Compound; Symmetry; Theory; Result; observed
molybdic oxide (MoO3); I-43m; r2SCAN+U; average volume per atom 14.1 Å³/atom; MoO3 (Pnma): volume 12.69 Å³/atom (diffraction)
Sc6W3Sn2C6; P-31m; r2SCAN meta-GGA; magnetization M 0.00 Bohr magnetons per atom; -
TlSi9; R-3m; r2SCAN+rVV10; "mass per unit volume 3.58 g/cm3; formation energy with respect to competing phases 51 meV atom⁻¹; atomization energy per atom 4.52 eV per atom; density of states at the Fermi level 0.06 per eV per atom"; -
Mg8Cu9Be4; P1; DFT (PBEsol); average volume per atom 13.8 Å³/atom; -